First-principles data

According to LDA, CsCl-type HfCo has a net magnetic moment μ of 0.00 Bohr magnetons per atom. At the PBEsol level, tetragonal Ni<sub>2</sub>CoFe [P4/mmm, tetragonal] (ε<sub>biax</sub> = -1% in the (001) plane) shows a net magnetic moment μ of 1.35 Bohr magnetons per atom. At the HSE06 level, rhombohedral AlMnO<sub>3</sub> [R-3, rhombohedral] (remark: not the ground state) shows a net magnetic moment μ of 0.80 Bohr magnetons per atom. At the PBEsol level, tetragonal BiEr<sub>2</sub>N<sub>2</sub> [I4/mmm, tetragonal] shows a net magnetic moment μ of 1.13 Bohr magnetons per atom. According to HSE03, Sc3Co2Ga [P4/mmm] has a net magnetic moment μ of 0.24 Bohr magnetons per atom. At the r2SCAN+rVV10 level, CaMnSi2O6 [R-3] (-1% uniaxial strain along [11-20]) shows a net magnetic moment μ of 0.50 Bohr magnetons per atom. According to HSE06, tetragonal PdCu<sub>2</sub>Cr [P4/mmm, tetragonal] (lattice parameters set to CrPt<sub>2</sub>Pd values) has a net magnetic moment μ of 1.16 Bohr magnetons per atom. At the r²SCAN level, tetragonal Al<sub>4</sub>FeMn<sub>3</sub> [P4/mmm, tetragonal] (+3% biaxial strain in (110), no Poisson relaxation) (remark: doubtful: the cell isn't fully relaxed) shows a net magnetic moment μ of 1.39 Bohr magnetons per atom. At the PBEsol level, Sr2Mn2OTe2F2 [I4/mmm] (-1% uniaxial strain along [110]) shows a net magnetic moment μ of 0.00 Bohr magnetons per atom. At the r2SCAN+rVV10 level, BeHgMnSe3 [Imm2] (on the lattice of BeHgCdSe3) shows a net magnetic moment μ of 0.83 Bohr magnetons per atom. At the LDA level, VPt3 [Pm-3m] (remark: doubtful) shows a net magnetic moment μ of 0.31 Bohr magnetons per atom. Measurements on it find a saturation moment per atom of 0.025 μB (4.2 K, high-field magnetization to 150 kOe). At the optB86b-vdW level, 1T-VS2 [P-3m1] shows a net magnetic moment μ of 0.19 Bohr magnetons per atom.